First-principles data

Within r2SCAN, MnSn₂Se₃ (No. 11) is found to have a volume of 28.1 Å³ per atom.
Sb₂O₃ (diantimony trioxide) (No. 56) was studied in r2SCAN+rVV10, where its energy of formation equals -1.45 eV per atom. In the lab, it shows a formation enthalpy of -708.6 kJ/mol (valentinite, 298.15 K).
Be2CrO3 (P42/mmc) was studied in r2SCAN+U, where its volume equals 8.3 Å³ per atom.
Within r2SCAN+U, perovskite CdVO₃ (No. 62) is found to have a largest atomic moment of 0.79 μB, a magnetisation of 0.00 T and a lead of parallel spins over the best other order of -19 meV per magnetic atom.
Within PBE, TaIr (No. 123) is found to have a shear modulus of 112.7 GPa and a Young's modulus of 298 GPa.
Within PBE, RbPt₂S₃ (No. 166) is found to have an energy of formation of -0.70 eV per atom.
Within r2SCAN+U, LiCo2CrO4 (P-1) is found to have a density of 5.44 g/cm³.
Within r2SCAN, BaPd₂GeAs (No. 139) is found to have an energy of formation of -0.78 eV per atom.
Within r2SCAN+rVV10, Ag₂PbSnS₄ (No. 23) is found to have a net moment of 0.00 μB per atom.
Within PBE, LiBS₂ (lithium metathioborate) (No. 33) is found to have a calculated least direct gap of 3.50 eV.
Mn3GeH (Pm-3m) was studied in r2SCAN, where its largest atomic moment equals 2.96 μB, its magnetisation equals 0.00 T, its size of the spin polarisation at Fermi level equals 0.0 % and its lead of parallel spins over the best other order equals -71 meV per magnetic atom.
Within r2SCAN, NbO₂F (niobium dioxyfluoride) (No. 152) is found to have a calculated band gap of 3.01 eV. Experimentally, NbO2F (alloy, Pm-3m) has a band gap of 3.29 eV (UV-vis diffuse reflectance).
Within r2SCAN, Rb₂Co₃S₄ (No. 72) is found to have a net moment of 0.00 μB per atom.
YbTaON₂ (No. 62) was studied in r2SCAN, where its energy of formation equals -1.99 eV per atom.
Within r2SCAN+rVV10, Sr(OH)F (strontium hydroxyfluoride) (No. 129) is found to have a calculated least direct gap of 6.33 eV.
ordered Ga₀.₅Al₀.₅N (No. 33) was studied in an optimally tuned hybrid (PBE-based), where its tuned share of exact exchange at short range equals 26.6 % and its spread of the Wannier function that it's tuned on equals 1.39 Å².
ordered W₀.₅Mo₀.₅O₃ (No. 1) (no spin) was studied in r2SCAN, where its volume equals 13.5 Å³ per atom.
TlAsF₆ (thallium hexafluoroarsenate) (No. 166) was studied in PBE, where its volume equals 17.4 Å³ per atom.
Within r2SCAN, AgZnSi3As5 (P1) is found to have a volume of 21.9 Å³ per atom.
Within r2SCAN+U, Cs₃NiO₂(O₂) (No. 2) (remark: the magnetic order is undecided) is found to have a largest atomic moment of 0.74 μB, a magnetisation of 0.06 T and a lead of parallel spins over the best other order of 14 meV per magnetic atom.
Within r2SCAN, W₈Os₂C₇ (No. 166) is found to have an energy of formation of -0.07 eV per atom.
AgCrF₅ (No. 15) was studied in r2SCAN+U, where its energy of formation equals -2.29 eV per atom.
K7Co8O16 (P4mm) was studied in r2SCAN+U, where its energy of formation equals -1.36 eV per atom.
EuLuAgTe₃ (No. 63) was studied in r2SCAN+rVV10, where its density equals 7.77 g/cm³, its energy above competing phases equals 4 meV/atom and its cohesive energy equals 4.27 eV/atom.
Within r2SCANh, Na₂LiScO₂(N₃)₂ (No. 8) is found to have a calculated band gap of 4.52 eV.
Within r2SCAN, Th3Sc (Pm-3m) is found to have a shear modulus of 32 GPa and a Young's modulus of 80 GPa.
Within r2SCAN, Lu₂NbO₅(OH) (No. 7) is found to have a density of 8.04 g/cm³, an energy above competing phases of 45 meV/atom and a cohesive energy of 6.59 eV/atom.
Within r2SCAN, hexagonal lanthanum oxysulfide (no spin) is found to have a bulk modulus of 104 GPa.
Within PBE, W₃Si₄N₉ (No. 156) is found to have an energy of formation of -0.77 eV per atom.
Within r2SCAN, CaNiSn (No. 198) is found to have a net moment of 0.00 μB per atom.
Ag₂ReI₆ (No. 139) was studied in r2SCAN+rVV10, where its density equals 5.35 g/cm³, its energy above competing phases equals 194 meV/atom and its cohesive energy equals 2.52 eV/atom.
Lu₇Ru₂Te₂ (No. 44) (no spin) was studied in r2SCAN, where its shear modulus equals 36.9 GPa and its Young's modulus equals 95 GPa.